DFT results

revPBE+D3 predicts that monoclinic Ga2S3 (Cc, #9) has a volume of 20.8 Å³ per atom. Experimentally, Ga2S3 (Cc) has a volume of 21.34 Å³/atom (294 K, diffraction).